Calculated properties

r2SCAN meta-GGA run on rock-salt VC (space group Fm-3m), P substituting for C, 1 in 16 finished: energy of substitution = 1.49 eV
DFT (PBEsol) run on rocksalt niobium monocarbide (001), film thickness 6.7 Å finished: mean density of states in a window of roughly ±0.2 eV centred on EF = 0.380 states/eV per atom
PBE0@PBE run on SnCdNa2Se4 (010) (space group #12), film thickness 9.9 Å finished: calculated energy band gap = 1.95 eV
PBE+D3(BJ) run on Zn2HgBeTe4 (space group #6), neutral Te self-interstitial, 32-atom supercell, referenced to the pure elements (remark: doubtful: it includes the strain energy of another functional's geometry) finished: formation energy = 1.37 eV
r²SCAN+rVV10 run on FeSiO3 (space group C2/c) finished: magnetic moment per atom = 0.80 Bohr magnetons per atom
HSEsol run on Al2PAs (space group #160) finished: calculated widest gap in the density of states around EF = 1.952 eV, calculated ε(lowest unoccupied) − ε(highest occupied) = 1.952 eV
DFT (PBE) run on Ru2NbTi (110) (space group #123), film thickness 4.4 Å (remark: doubtful) finished: mean density of states in a window of roughly ±0.2 eV centred on EF = 0.843 states/eV per atom
r2SCAN meta-GGA run on Zn2MgTe3 (11-20) (space group #156), film thickness 4.4 Å finished: nearest-neighbor distance averaged over all atoms = 2.597 angstrom, height difference between the highest and lowest nuclei in the film = 2.872 angstrom, shortest interatomic distance = 2.566 angstrom
r2SCAN meta-GGA run on Pb3Se2Te (010) (space group #11), film thickness 6.6 Å finished: calculated energy band gap = 0.65 eV
r2SCAN meta-GGA run on ZnCdSe2 (space group #156), Bi on the Se site (next to 3 Cd and 1 Zn), 1/16 substitution finished: energy of substitution = 2.89 eV
r2SCAN meta-GGA run on BIBO (bismuth triborate), neutral missing B atom (4-fold site), supercell size: 30 atoms finished: calculated widest gap in the density of states around EF = 2.618 eV, calculated ε(lowest unoccupied) − ε(highest occupied) = 0.941 eV [experiment: undoped BiB3O6 (C2): band gap = 4.55 eV (single crystal)]
DFT (PBE) run on monoclinic InGaO3 (space group C2/m), (100) surface, 19.0 Å film (remark: doubtful: it includes the strain energy of another functional's geometry) finished: specific surface energy = 0.37 J/m²
DFT (PBEsol) run on LaAlFe2O6 (space group R32) finished: volume = 10.4 Å³ per atom
DFT (PBE) run on MoTiC (space group #156) finished: volume = 12.7 Å³ per atom
DFT (PBE) run on Sc2SeTe2 (space group #187) finished: c44 = 13.73 GPa, νH = 0.347, polycrystalline longitudinal sound velocity = 3.965 km/s, isotropic aggregate VS = 1.918 km/s, Debye temperature derived from elastic moduli = 203.9 K
revPBE+D3(BJ) run on B1 indium nitride (001), film thickness 7.0 Å finished: mean density of states in a window of roughly ±0.2 eV centred on EF = 0.120 states/eV per atom